First-principles data

Formula & Space group & Case & experiment & Theory & Remark & Result \\
\hline
HfTiRh$_{6}$ & P4/mmm, tetragonal & under biaxial strain of +2.4% in the (001) plane & - & r2SCAN+SOC & - & N(E) within ~0.2 eV of E$_{F}$ 0.912 states/eV per atom \\
YRu$_{2}$GeSi & I4mm, tetragonal & - & - & SevenNet-0 (machine-learned potential) & - & cell volume per atom 17 Å3/atom \\
3R-MoSe$_{2}$ & - & +2% strain along [0001], no Poisson relaxation & MoSe2 (1H monolayer, P63/mmc): electron mass 0.8 m_e (monolayer, temperature dependence of Shubnikov-de Haas oscillation amplitude) & DFT (LDA) & - & effective mass of electrons 0.58 m_0 \\
LuCoGa$_{5}$ & P4/mmm, tetragonal & uniaxial [110] strain of +1.6% & - & DFT-r2SCAN & - & N(E) within ~0.2 eV of E$_{F}$ 0.260 states/eV per atom; total energy per atom referenced to zero strain 1.796 meV per atom; σ (uniaxial, tension positive) 2.147 GPa \\
TiMoHfO9 & P4mm & - & - & DFT-r2SCAN & - & cell volume per atom 15 Å3/atom \\
Sr$_{2}$PtZn & R3m, rhombohedral & - & - & r2SCAN+SOC & doubtful & mean magnitude of the group velocity on the Fermi surface 4.611 10⁵ m/s \\
Li$_{3}$In$_{2}$ & R$\bar{3}$m, rhombohedral & +1% (0001) biaxial strain, out-of-plane dimension fixed & - & DFT-r2SCAN & - & N(E) within ~0.2 eV of E$_{F}$ 0.204 states/eV per atom; total energy per atom referenced to zero strain 0.803 meV per atom; half-trace of the in-plane stress tensor (compression negative) 1.049 GPa \\
InGaSe$_{2}$ & Fd$\bar{3}$m, cubic & - & - & PET-OMat-S (machine-learned potential) & - & cell volume per atom 24 Å3/atom \\
PtIrNiSi3 & Pm & - & - & DFT-r2SCAN & - & crystal density 11.09 g/cm³; average nearest-neighbor distance 2.370 Å; a-axis length 4.917 Å; lattice constant b 3.378 Å; unit cell dimension c 9.558 Å; lattice angle β of the conventional cell 90.12 degrees \\
TaNi$_{7}$ & I4/mmm, tetragonal & lattice fixed to that of TaPd$_{7}$ & - & AM05 & - & computed bandgap energy 0.0 eV \\
CoNb$_{2}$O$_{6}$ & C2/m, monoclinic & - & - & DFT-PBEsol & - & largest single-site spin moment (m$_{max}$) 2.490 μ_B \\
SrCa$_{2}$As$_{2}$ & P$\bar{3}$m1, trigonal & - & - & SevenNet-0 (machine-learned potential) & - & lowest optical phonon frequency at Γ (imaginary shown as negative) 72.40 cm^-1 \\
PdTe & P6$_{3}$mc, hexagonal & - & - & optB88-vdW & - & N(E) within ~0.2 eV of E$_{F}$ 0.950 states/eV per atom; total energy with respect to the P63/mmc structure 242.3 meV per atom \\
Ir2PtAl3 & P4/mmm & - & - & DFT-r2SCAN & - & formation enthalpy -1.0 eV per atom \\
cubic perovskite SrSiO$_{3}$ & - & under biaxial strain of -1% in the (001) plane & - & r2SCAN0 & - & computed minimum direct energy gap 7.168 eV; total energy per atom referenced to zero strain 2.614 meV per atom; half-trace of the in-plane stress tensor (compression negative) -4.093 GPa \\
Ga$_{2}$AlP$_{3}$ & Cm, monoclinic & - & - & DFT-r2SCAN & doubtful & effective mass of electrons 0.33 m_0 \\